First-principles data

1. InGaPAs (Pmm2), +1.6% biaxial strain in the (001) plane: M08-SO calculated smallest direct gap 2.597 eV
2. CsZrI3 (P6_3/mmc), on the lattice of CsTiI3: DFT (LDA) density of states within about 0.2 eV of the Fermi level 0.610 states/eV per atom
3. ruthenium tetroxide (C2/c), -1% biaxial strain in the (100) plane: r²SCAN+D3(BJ) (remark: doubtful) hole mass (harmonic mean over directions) 2.381 m_e
4. La6BiSbSe6 (Cm): DFT-r2SCAN density 5.322 g/cm³, mean distance to the nearest neighbour 3.023 Å, lattice constant a 15.72 Å, lattice constant b 4.520 Å, lattice constant c 15.45 Å, β of the conventional cell 111.5 °
5. D022 NbPd3 (I4/mmm), +3% biaxial strain in the (110) plane: DFT-PBEsol density of states within about 0.2 eV of the Fermi level 0.488 states/eV per atom, mean Fermi velocity 4.442 10⁵ m/s, energy relative to the unstrained cell 32.01 meV/atom, mean in-plane stress, positive in tension 11.28 GPa
6. ZrPd5Ga (P4/mmm), +1% uniaxial strain along [001]: HISS volume 16 Å³ per atom
7. TiMo3S2Te6 (P3m1), at 4.5 GPa: r²SCAN+rVV10 volume 22 Å³ per atom
8. Heusler TiCo2Al (Fm-3m): LAK (remark: doubtful) energy of formation -0.5 eV per atom [expt.: formation enthalpy = -220 kJ/mol (powder, 298 K, high-temperature direct synthesis calorimetry)]
9. Fe3MnPtNi7 (Pmmm): DFT-HSE06 volume 12 Å³ per atom
10. CaWF6 (Fm-3m): DFT-r2SCAN energy of formation -3.1 eV per atom
11. Cs6H4ClF (C2/m): DFT-HSE06 energy of formation -0.9 eV per atom
12. Cu3TeF8 (C222), on the lattice of Ag3TeF8: r²SCAN-L net moment 0.1 μB per atom
13. GaSiSbN4 (R3): DFT (LDA) calculated band gap 1.3 eV
14. GeSnC (P-3m1): rev-vdW-DF2 volume 19 Å³ per atom
15. LaZnGa (Imm2): DFT-r2SCAN energy of formation -0.6 eV per atom
16. In4NAs3 (Pmm2): DFT-r2SCAN volume 25 Å³ per atom
17. La2CoPtC (P4/mmm): DFT-r2SCAN elastic constant C33 309.1 GPa, elastic constant C44 15.04 GPa, Poisson's ratio (Hill average) 0.347, longitudinal speed of sound in a polycrystal 4.223 km/s, transverse speed of sound in a polycrystal 2.046 km/s, elastic Debye temperature 251.3 K
18. PtCu4Ni2 (P-1): DFT-r2SCAN calculated band gap 0.0 eV
19. Li2TeBr6 (R-3): PBEsol+D3 (remark: doubtful: it includes the strain energy of another functional's geometry) energy of formation -1.2 eV per atom
20. Ag3In2 (P-3m1): DFT (LDA) bulk modulus 93 GPa
21. DyCuPb (F-43m): DFT-PBEsol lowest optical phonon at the zone centre (negative if imaginary) 121.9 cm⁻¹
22. KLuO2 (P6_3/mmc): DFT-HSE06 calculated smallest direct gap 5.319 eV
23. NbCr3C4 (Pm-3m): SCAN+rVV10 net moment 0.8 μB per atom
24. Ga3AlAs3Sb (R3m): DFT-r2SCAN (remark: doubtful: the gap is so narrow that the bands may be inverted) mean electron mass 0.05 electron masses
25. VMoTaO6 (P42nm): LAK (remark: not the ground state; doubtful: it includes the strain energy of another functional's geometry) energy of formation -2.6 eV per atom
26. Ti3Mo5 (P4/mmm), on the lattice of Ti3Co5: PET-OMat-S (machine-learned potential) bulk modulus 455 GPa
27. CaTiO3 (P4/mbm): mBJ calculated band gap 3.0 eV [expt.: CaTiO3 (Pnma): band gap = 3.24 eV (powder, diffuse reflectance)]
28. MgPd5Al4 (P4/mmm), -2% biaxial strain in the (100) plane: OFR2 (remark: doubtful) energy relative to the unstrained cell 5.052 meV/atom
29. ZnFe2Se4 (C2/m): DFT-PBEsol net moment 0.3 μB per atom
30. C3H6N6O5 (P2_1/c): r²SCAN+D3(BJ) lowest optical phonon at the zone centre (negative if imaginary) 35.43 cm⁻¹
31. Ba2Rh2Zn (Immm): mBEEF calculated band gap 0.0 eV
32. Cs2FeBrF6 (I4/mmm), spins ferromagnetic: N12-SX largest spin moment on one atom 4.234 μB